Within SOGGA, Zn$_{4}$BeSe$_{5}$ (I$\bar{4}$m2) is found to have a volume of 21.0 Å³ per atom.
Al$_{6}$NiFe$_{2}$Mn$_{3}$ (Cmmm) was studied in PBEsol, where its formation energy equals -0.37 eV per atom.
Within PET-OMat-S (machine-learned potential), Ge$_{3}$SeTe$_{2}$ (P3m1) ((0001)-plane biaxial strain: -1.2%) is found to have an energy relative to the unstrained cell of 1.604 meV/atom and a mean in-plane stress, positive in tension of -0.818 GPa.
Within PBEsol, PbGe$_{3}$Si (Imm2) (remark: without LO-TO splitting) is found to have a highest zone-center phonon frequency of 417 cm⁻¹.
Al$_{2}$InAs$_{3}$ (Imm2) ((001)-plane biaxial strain: -2.4%) was studied in r2SCAN, where its volume equals 23.9 Å³ per atom.
ordered AlP$_{0.125}$As$_{0.375}$Sb$_{0.5}$ (R3m) was studied in HISS+SOC, where its computed band gap equals 1.05 eV.
Within PBEsol, CaAu2 (Imma) (on the lattice of CaZn2) is found to have a density of states within about 0.2 eV of the Fermi level of 0.349 states/eV per atom, a Drude plasma energy (mean over directions) of 5.334 eV and a resistivity times mean free path, ρλ (mean over directions) of 14.36 10⁻¹⁶ Ω m².
Sr$_{3}$Ba$_{3}$P$_{3}$ICl$_{2}$ (Cm) was studied in PET-OMat-S (machine-learned potential), where its lowest optical phonon at the zone centre (negative if imaginary) equals 50.94 cm⁻¹.
Within r2SCAN, Al$_{5}$GaPAs$_{5}$ (P3m1) ((0001)-plane biaxial strain: +2.4%) is found to have an energy relative to the unstrained cell of 13.97 meV/atom and a mean in-plane stress, positive in tension of 3.993 GPa.
Ba4SbP (Cmcm) was studied in PET-MAD-S 1.6 (machine-learned potential), where its formation energy equals -1.04 eV per atom.
Sn$_{2}$CdPb$_{2}$S$_{5}$ (R$\bar{3}$m) was studied in HSE06, where its formation energy equals -0.48 eV per atom.
LiGaSi (P63/mmc) was studied in PET-MAD-S 1.6 (machine-learned potential) (remark: without LO-TO splitting), where its highest zone-center phonon frequency equals 415 cm⁻¹.
Within PET-OMAD-S (machine-learned potential), AlSn$_{2}$MgSr (I$\bar{4}$m2) is found to have a volume of 26.4 Å³ per atom.
CoYSi$_{2}$ (Cmcm) was studied in PBEsol, where its density of states within about 0.2 eV of the Fermi level equals 0.490 states/eV per atom.
TaLuN$_{2}$O (Ima2) was studied in SG4, where its volume equals 12.0 Å³ per atom.
GaMn$_{2}$C MAX phase was studied in r2SCAN, where its lowest optical phonon at the zone centre (negative if imaginary) equals 88.49 cm⁻¹.
GaMn$_{3}$Hf$_{2}$ (R$\bar{3}$m) ((0001)-plane biaxial strain: -0.5%) was studied in r2SCAN, where its density of states within about 0.2 eV of the Fermi level equals 0.770 states/eV per atom, its energy relative to the unstrained cell equals 0.854 meV/atom and its mean in-plane stress, positive in tension equals -1.962 GPa.
SnMg$_{6}$S$_{8}$ (Fm$\bar{3}$m) was studied in PBEsol+D3 (remark: doubtful: it includes the strain energy of another functional's geometry), where its formation energy equals -1.42 eV per atom.
VHf$_{3}$CN$_{3}$ (Pmmm) was studied in r2SCAN (remark: doubtful), where its density of states within about 0.2 eV of the Fermi level equals 0.234 states/eV per atom and its largest spin moment on one atom equals 2.171 μB.
Sc6NiRu2Ir3 (C2/m) was studied in CHGNet 0.3.0 (machine-learned potential) (remark: without LO-TO splitting), where its highest zone-center phonon frequency equals 181 cm⁻¹.
SnInNaO$_{4}$ (I$\bar{4}$) was studied in SevenNet-l3i5+D3(BJ) (machine-learned potential), where its bulk modulus equals 40 GPa.
Within SevenNet-0 (machine-learned potential), IrLiRb$_{2}$O$_{6}$ (Fm$\bar{3}$m) is found to have a bulk modulus of 55 GPa.
Within PBEsol, ordered In$_{0.75}$Ga$_{0.25}$P$_{0.75}$As$_{0.25}$ (Cm) is found to have a computed band gap of 0.31 eV.
GaBi$_{2}$O$_{4}$F (C2/m) was studied in r2SCAN, where its formation energy equals -1.66 eV per atom.
InGa7Se6S2 (P3m1) (at 2 GPa) was studied in r2SCAN+D3(BJ), where its lattice constant a equals 3.703 Å, its lattice constant c equals 30.99 Å, its density equals 5.147 g/cm³, its mean distance to the nearest neighbour equals 2.427 Å, its shortest distance from Ga to its first shell of neighbours equals 2.357 Å and its longest distance from Ga to its first shell of neighbours equals 2.582 Å.
BaCa2OP2Sr (I4mm, tetragonal) (under uniaxial strain of -0.5% in the [001] direction) was studied in HISS, where its volume equals 24.4 Å³ per atom.
Within PET-OMat-S (machine-learned potential), Cd3ZnSe2Te2 (P3m1) is found to have a shear modulus (Hill average) of 15.93 GPa, a Young's modulus (Hill average) of 42.24 GPa, an elastic constant C11 of 61.87 GPa, an elastic constant C12 of 31.86 GPa, an elastic constant C13 of 26.18 GPa and an elastic constant C33 of 72.50 GPa.
ZnNaRbS$_{2}$ (C2/c) (cell parameters taken from CsNaZnS$_{2}$) was studied in r2SCAN, where its computed band gap equals 2.73 eV.
Within HSE06, MgZn3O4 (R-3m) (at 2 GPa) is found to have a computed smallest direct gap of 3.477 eV. As measured, Mg0.25Zn0.75O (alloy, wurtzite, P63mc) has a band gap of 3.8 eV (film, 300 K, optical absorption).
CrV$_{5}$ (P4/mmm) (cell parameters taken from Ta$_{5}$Cr) was studied in PBEsol+SOC (remark: doubtful), where its computed band gap equals 0.00 eV.
ordered YMo$_{0.5}$W$_{0.5}$O$_{4}$ (C2) was studied in r2SCAN (remark: doubtful: two programs disagree under PBEsol), where its spin polarisation near the Fermi level equals 42.45 % and its largest spin moment on one atom equals 1.067 μB.
MgSn$_{3}$O$_{4}$ (Amm2) (+3% [010]/[100] shear strain) was studied in GLLB-SC, where its computed band gap equals 1.94 eV.